GGA-PBEsol gives a F-for-O substitution in rutile-type RuO2 (1 in 16) a lattice constant a of 4.480 Å, a c lattice constant of 3.104 Å, a mean dopant-site bond length (CN = 3) of 2.081 Å and a ΔV_atom/V_atom of 0.950 %.
GGA-PBE gives LiPt (P-6m2) a lattice constant a of 2.756 Å, a c lattice constant of 4.239 Å, a mass density of 12.03 g/cc, a mean nearest-neighbor separation of 2.650 Å and a smallest interatomic separation of 2.650 Å. In experiments on it, a = 2.728, c = 4.226 Å (diffraction).
GGA-PBE predicts that a B-for-Al substitution in AlGaInAs3 (No. 156) (1 in 4) has a lattice constant a of 4.115 Å, a c lattice constant of 10.10 Å, a mean dopant-site bond length (CN = 4) of 2.221 Å and a ΔV_atom/V_atom of -3.614 %.
r²SCAN gives a Ni-for-Cr substitution in CrTiN2 (No. 123) (1 in 8) a lattice constant a of 2.979 Å, a c lattice constant of 4.181 Å, a mean dopant-site bond length (CN = 6) of 2.132 Å and a ΔV_atom/V_atom of 0.028 %.
GGA-PBE predicts that ordered Cd0.5Hg0.5Te (No. 160) has a lattice constant a of 4.704 Å and a c lattice constant of 23.02 Å.
GGA-PBEsol predicts that ZnCu (No. 123) has a lattice constant a of 2.716 Å, a c lattice constant of 3.351 Å, a mass density of 8.663 g/cc, a mean nearest-neighbor separation of 2.548 Å and an average bond length from Cu to its 12 closest atoms of 2.604 Å. In experiments on ZnCu (zhanghengite, Pm-3m), the density is 8.32 g/cm³ (calculated from X-ray cell).
GGA-PBEsol predicts that β-Ge3N4 (No. 176) has a lattice constant a of 8.051 Å, a c lattice constant of 3.082 Å, a mass density of 5.258 g/cc, a mean nearest-neighbor separation of 1.836 Å and a smallest interatomic separation of 1.834 Å. In the lab, it shows a = 8.038, c = 3.074 Å (β). In the lab, Ge3N4 (rhombohedral, R-3) shows a density of 5.25 g/cm³ (pycnometry).
GGA-PBEsol gives ZrS2 (No. 14) a lattice constant a of 6.042 Å, a lattice parameter b of 6.341 Å, a c lattice constant of 6.300 Å, a mass density of 4.332 g/cc, a mean nearest-neighbor separation of 2.519 Å and a conventional unit cell angle β of 99.30 deg. Experiment gives ZrS2 (hexagonal, P-3m1) a density of 3.87 g/cm³.
GGA-PBE predicts that WMoGe2Si2 (Cm) has a lattice constant a of 8.722 Å, a lattice parameter b of 3.281 Å, a c lattice constant of 6.562 Å, a mass density of 9.184 g/cc, a mean nearest-neighbor separation of 2.642 Å and a conventional unit cell angle β of 112.1 deg.
r2SCAN+D3(BJ) predicts that a Bi-for-Mo substitution (site 1 of 2) in ordered W0.25Mo0.75S2 (No. 44) (1 in 6) has a lattice constant a of 3.272 Å, a lattice parameter b of 24.35 Å, a c lattice constant of 5.684 Å, a mean dopant-site bond length (CN = 6) of 2.611 Å and a ΔV_atom/V_atom of 5.493 %.
PBE+D3(BJ) predicts that an I-for-Se substitution (site 1 of 3) in ordered WSe1.5Te0.5 (No. 31) (16.7% I) has a lattice constant a of 3.346 Å, a lattice parameter b of 13.49 Å, a c lattice constant of 5.761 Å, a mean dopant-site bond length (CN = 3) of 2.821 Å and a ΔV_atom/V_atom of 3.337 %.
PBE+D3(BJ) gives an As-for-S substitution (next to 3 W) in VWS2Se2 (No. 156) (25% As) a lattice constant a of 3.213 Å, a c lattice constant of 12.20 Å, a mean dopant-site bond length (CN = 3) of 2.584 Å and a ΔV_atom/V_atom of -0.012 %.
GGA-PBE predicts that Te5Se (No. 3) has a lattice constant a of 5.814 Å, a lattice parameter b of 4.534 Å, a c lattice constant of 7.728 Å, a mass density of 5.845 g/cc, a mean nearest-neighbor separation of 2.770 Å and a conventional unit cell angle β of 90.94 deg.
GGA-PBEsol predicts that B substituting for Si (site 2 of 2) in Sn2Si3Ge5 (I-4m2) (1 in 9) has a lattice constant a of 4.014 Å, a c lattice constant of 29.00 Å, a mean dopant-site bond length (CN = 4) of 2.142 Å and a ΔV_atom/V_atom of -2.774 %.
GGA-PBEsol gives SrMg2CS (P3m1) a lattice constant a of 3.952 Å and a c lattice constant of 7.020 Å.
GGA-PBEsol gives a Ge-for-Sb substitution in Mg2CaSb2 (No. 164) (16.7% Ge) a lattice constant a of 4.616 Å, a c lattice constant of 7.339 Å, a mean dopant-site bond length (CN = 7) of 2.869 Å and a ΔV_atom/V_atom of -2.765 %.